r2SCAN+rVV10 run on PtAu2Zn (I-4m2) finished: ΔEf = -0.21 eV atom⁻¹
r²SCAN run on M-type LuTaO4 (C2/c) (remark: without LO-TO splitting) finished: maximum zone-center phonon frequency (no LO-TO splitting) = 824 cm⁻¹
r²SCAN run on Sr3Ca2ZnN3Cl3 (Cm) finished: ΔEf = -1.55 eV atom⁻¹
HSE06 run on ordered PbGe0.5Sn0.5 (R-3m) (remark: without LO-TO splitting) finished: maximum zone-center phonon frequency (no LO-TO splitting) = 236 cm⁻¹
SG4 run on CaPdCuP2 (I-4m2) finished: volume per atom = 15.6 Å3/atom
SevenNet-l3i5 (machine-learned potential) run on VRuPtAu (Pmmm) finished: ω_max(Γ) of the simulation cell = 221.6 cm⁻¹
HSEsol run on In2GaSb3 (Cmc21) finished: computed lowest direct band-gap energy E_dir = 0.232 eV
rMS-RPBEl run on LiZrRhPb (F-43m) (remark: doubtful) finished: hole conductivity effective mass (directional harmonic mean) = 0.886 m0
WC run on TaPd2 (I4/mmm) finished: volume per atom = 15.6 Å3/atom [measured: TaPd2 (Immm): volume 15.36 Å³/atom (diffraction)]
HSE12s run on ordered KNa0.5Li0.5S0.5Se0.5 (Pmm2), (100) plane strained biaxially by +0.5% finished: computed lowest direct band-gap energy E_dir = 3.493 eV
LDA run on rocksalt TiC, +1.5% uniaxial strain parallel to [110] finished: lowest optical-branch frequency at the BZ center (negative for an imaginary mode) = 528.0 cm⁻¹
PET-OMat-S (machine-learned potential) run on Hf3Pb (Pm-3m) finished: lowest optical-branch frequency at the BZ center (negative for an imaginary mode) = 99.33 cm⁻¹
HSE06+D3(BJ) run on Sb4Se3 (Pnma) (remark: without LO-TO splitting) finished: maximum zone-center phonon frequency (no LO-TO splitting) = 225 cm⁻¹
WC run on ZrMn2 (I4/mmm) finished: volume per atom = 14.0 Å3/atom
PBEsol run on SnSi5C6 (Pmm2) finished: compression modulus = 204 GPa
LDA run on CsAgPo (P4/nmm), under biaxial strain of +3% in the (001) plane, other dimensions fixed (remark: without LO-TO splitting) finished: maximum zone-center phonon frequency (no LO-TO splitting) = 89 cm⁻¹
PBEsol run on CuNiSi4 (R-3m) finished: lowest optical-branch frequency at the BZ center (negative for an imaginary mode) = 84.98 cm⁻¹
PET-OMat-S (machine-learned potential) run on GeSi3O8 (Pmmm) finished: volume per atom = 8.5 Å3/atom
PBEsol+DMFT run on Zr6Cr3Ir2Au (Cmmm) finished: largest long-lived d-shell local moment in the paramagnetic state = 1.415 μB, largest unscreened (instantaneous) d-shell local moment = 2.423 μB, mass enhancement m*/m = 1.717
PBEsol run on Ti3Sn (Pm-3m), -0.5% uniaxial strain along [111] finished: volume per atom = 17.3 Å3/atom
r²SCAN run on VAgSi2 (P4/mmm) finished: (ρλ)_c = 35.21 10⁻¹⁶ Ω m²
r2SCAN+rVV10 run on Ti2As (P4/nmm) finished: DOS near EF (about ±0.2 eV) = 0.699 states/eV per atom
LDA (VWN) run on CaScGa (P4/nmm) finished: DOS near EF (about ±0.2 eV) = 0.724 states/eV per atom
HSE06 run on HgCaC4N4S4 (I-4) finished: CBM effective mass = 1.51 m0